DFT results

Within r2SCANh, tetragonal strontium tungstate is found to have a calculated bandgap energy of 5.90 eV.
cubic Y2O3 [Ia-3] (on the r2SCAN structure) was studied in G₀W₀@PBE, where its calculated bandgap energy equals 5.96 eV. As measured, it has a band gap of 5.6 eV (cubic).
Within r2SCAN+U, rock-salt thulium monotelluride [Fm-3m] (4f states included as valence states) is found to have a calculated bandgap energy of 0.45 eV. Experiment gives it a band gap of 0.35 eV.
Cs3Sb2I9 [P-3m1] was studied in DFT-HSE06, where its calculated bandgap energy equals 2.04 eV. Experiment gives it a band gap of 2.05 eV (layered perovskite).
Within PBE+D3, chalcopyrite CdSiAs2 [I-42d] is found to have a calculated bandgap energy of 0.65 eV. Experiment gives it a band gap of 1.6 eV.
NaCl-type rubidium iodide (geometry: r2SCAN-rVV10) was studied in TASK, where its calculated bandgap energy equals 7.06 eV. Experimentally, it has a band gap of 6.24 eV (from Wannier series limit, n=1 and 2 lines, optical exciton series).
Within QSGW with the vertex, monoclinic tungsten(VI) oxide [P21/c] (geometry: r2SCAN) is found to have a calculated bandgap energy of 3.82 eV. As measured, it has a band gap of 2.7 eV (n-type).
Within TASK, CeMoO4Cl [Pc] (on the r2SCAN+U structure) is found to have a calculated bandgap energy of 0.41 eV.
cubic strontium chloride was studied in r2SCANh, where its calculated bandgap energy equals 6.61 eV. As measured, it has a band gap of 7.5 eV (Cl K and L2).
Within BLYP, sphene (calcium titanium silicate) [C2/c] is found to have a calculated bandgap energy of 2.88 eV.
SrGa2S4 [Fddd] (on the r2SCAN structure) was studied in DD-RSH-CAM with spin-orbit coupling, where its calculated bandgap energy equals 4.80 eV. Experiment gives it a band gap of 3.93 eV (orthorhombic layered, powder, UV-vis-NIR diffuse reflectance).
orthorhombic α-copper thiocyanate was studied in vdW-DF3-opt2, where its calculated bandgap energy equals 2.30 eV. As measured, CuSCN (phase not stated) has a band gap of 3.6 eV.